A substitutional vanadium impurity at the chromium site (site 2 of 3) in Cr5Te8 (P-3m1) (20% V substitution) was studied in GGA-PBE, where its unit-cell parameter a equals 7.919 Å, its c equals 6.034 Å, its average of the 8 shortest interatomic distances from the doping site equals 2.813 Å and its relative change in volume per atom equals -0.949 %.

Within r²SCAN, a substitutional barium impurity at the sodium site (site 2 of 2) in Na2PS3 (C2/m) (1 out of 12) is found to have a unit-cell parameter a of 6.767 Å, a c of 7.750 Å, an average of the 6 shortest interatomic distances from the doping site of 3.080 Å and a relative change in volume per atom of 4.915 %.

Zr3VO8 (Immm) was studied in GGA-PBE, where its unit-cell parameter a equals 6.356 Å, its b-axis lattice constant equals 6.818 Å, its c equals 6.819 Å, its ρ_calc equals 5.086 g/cm³, its mean distance to the closest neighbouring atom equals 2.014 Å and its separation of the closest pair of atoms equals 1.950 Å.

Within PBE+D3(BJ), ordered InTe0.5Se0.25S0.25 (Pm) is found to have a unit-cell parameter a of 7.136 Å, a b-axis lattice constant of 4.135 Å, a c of 8.861 Å, a ρ_calc of 5.396 g/cm³, a mean distance to the closest neighbouring atom of 2.670 Å and a lattice parameter β (conventional cell) of 103.7 °.

A substitutional lead impurity at the lithium site (6-fold site) in Li2NbSbO6 (R3) (1 out of 8) was studied in GGA-PBE, where its unit-cell parameter a equals 5.324 Å, its c equals 13.89 Å, its average of the 6 shortest interatomic distances from the doping site equals 2.519 Å and its relative change in volume per atom equals 6.040 %.

A sheet of PdTa2S3Se3 was studied in GGA-PBE, where its unit-cell parameter a equals 3.339 Å, its b-axis lattice constant equals 18.77 Å and its vertical height h between the lowest and highest atoms equals 3.529 Å.

TaWN2 (P3m1) was studied in LDA, where its unit-cell parameter a equals 3.018 Å, its c equals 6.130 Å, its ρ_calc equals 13.49 g/cm³, its mean distance to the closest neighbouring atom equals 1.957 Å and its separation of the closest pair of atoms equals 1.943 Å.

TiPtSe2Te2 (P-3m1) was studied in rev-vdW-DF2, where its unit-cell parameter a equals 3.823 Å and its c equals 11.37 Å.

Zn3S2Se (Cm) was studied in r²SCAN, where its unit-cell parameter a equals 14.37 Å, its b-axis lattice constant equals 3.871 Å, its c equals 9.231 Å and its lattice parameter β (conventional cell) equals 105.7 °.

ZrC (P63mc) was studied in r²SCAN, where its unit-cell parameter a equals 3.644 Å and its c equals 17.12 Å.

PtPdTe4 (P21/c) was studied in GGA-PBEsol, where its unit-cell parameter a equals 6.597 Å, its b-axis lattice constant equals 6.587 Å and its c equals 6.568 Å.

A substitutional bismuth impurity at the sulfur site (site 2 of 2) in ordered MoSSe0.5Te0.5 (P3m1) (1 out of 8) was studied in PBE+D3(BJ), where its unit-cell parameter a equals 3.289 Å, its c equals 12.79 Å, its average of the 3 shortest interatomic distances from the doping site equals 2.835 Å and its relative change in volume per atom equals 2.536 %.

Within PBE+D3(BJ), ZrTe5 (Cmcm) is found to have a unit-cell parameter a of 3.976 Å, a b-axis lattice constant of 14.32 Å, a c of 13.53 Å, a ρ_calc of 6.288 g/cm³, a mean distance to the closest neighbouring atom of 2.899 Å and a mean interlayer distance of 7.159 Å. In the lab, ZrTe5 (Cmcm) shows a = 3.96, b = 14.5, c = 13.78 Å (powder X-ray diffraction, on the paper's own axes) and a density of 6.079 g/cm³ (298 K, pycnometry).

A substitutional carbon impurity at the arsenic site (site 1 of 2) in Nb3AsP2 (Cm) (25% C substitution) was studied in GGA-PBEsol, where its unit-cell parameter a equals 15.08 Å, its b-axis lattice constant equals 3.318 Å, its c equals 9.984 Å, its average of the 6 shortest interatomic distances from the doping site equals 2.385 Å and its relative change in volume per atom equals -2.962 %.

Within GGA-PBE, Ba2Sb (I4/mmm) is found to have a unit-cell parameter a of 5.288 Å, a c of 19.04 Å, a ρ_calc of 4.945 g/cm³, a mean distance to the closest neighbouring atom of 3.585 Å and a separation of the closest pair of atoms of 3.544 Å. When it is measured, a = 5.22, c = 18.46 Å (La2Sb type, X-ray diffraction) and the density is 5.23 g/cm³ (La2Sb type, X-ray diffraction).

Within GGA-PBE, a substitutional niobium impurity at the tin site in TiSn3S8 (R-3m) (1 out of 12) is found to have a unit-cell parameter a of 7.458 Å, a c of 17.57 Å, an average of the 6 shortest interatomic distances from the doping site of 2.496 Å and a relative change in volume per atom of -0.130 %.

A substitutional niobium impurity at the hafnium site in Hf2Au (I4/mmm) (25% Nb substitution) was studied in GGA-PBE, where its unit-cell parameter a equals 3.151 Å, its c equals 12.10 Å, its average of the 12 shortest interatomic distances from the doping site equals 3.062 Å and its relative change in volume per atom equals -3.002 %.

A substitutional tin impurity at the gallium site (site 1 of 2) in ordered In0.25Ga0.75As (Amm2) (1 out of 12) was studied in r²SCAN, where its unit-cell parameter a equals 4.113 Å, its b-axis lattice constant equals 8.265 Å, its c equals 11.65 Å, its average of the 4 shortest interatomic distances from the doping site equals 2.652 Å and its relative change in volume per atom equals 2.477 %.

A substitutional bromine impurity at the sulfur site (site 3 of 3) in ordered VS1.5Se0.5 (P3m1) (1 out of 12) was studied in PBE+D3(BJ), where its unit-cell parameter a equals 3.185 Å, its c equals 11.96 Å, its average of the 3 shortest interatomic distances from the doping site equals 2.551 Å and its relative change in volume per atom equals 1.906 %.

Bi substituting for Se in CdHgSe2 (P-4m2) (6.25% Bi) was studied in GGA-PBEsol, where its unit-cell parameter a equals 4.347 Å, its c equals 6.154 Å, its average of the 4 shortest interatomic distances from the doping site equals 2.802 Å and its relative change in volume per atom equals 1.529 %.

Within GGA-PBE, Ir2Pd (I4/mmm) is found to have a unit-cell parameter a of 2.755 Å and a c of 11.69 Å.

A substitutional gallium impurity at the silicon site in ordered Ge0.75Si0.25 (Pmn21) (1 out of 8) was studied in GGA-PBEsol, where its unit-cell parameter a equals 3.951 Å, its b-axis lattice constant equals 6.542 Å, its c equals 6.825 Å, its average of the 4 shortest interatomic distances from the doping site equals 2.424 Å and its relative change in volume per atom equals 0.382 %.

marcasite-type RuAs2 (Pnnm) was studied in GGA-PBEsol, where its unit-cell parameter a equals 5.432 Å, its b-axis lattice constant equals 6.171 Å and its c equals 2.967 Å. In the lab, it shows a = 5.41, b = 6.17 Å (on the paper's own axes).

Within r²SCAN, Ga2AlP2As (P3m1) is found to have a unit-cell parameter a of 3.911 Å and a c of 9.577 Å.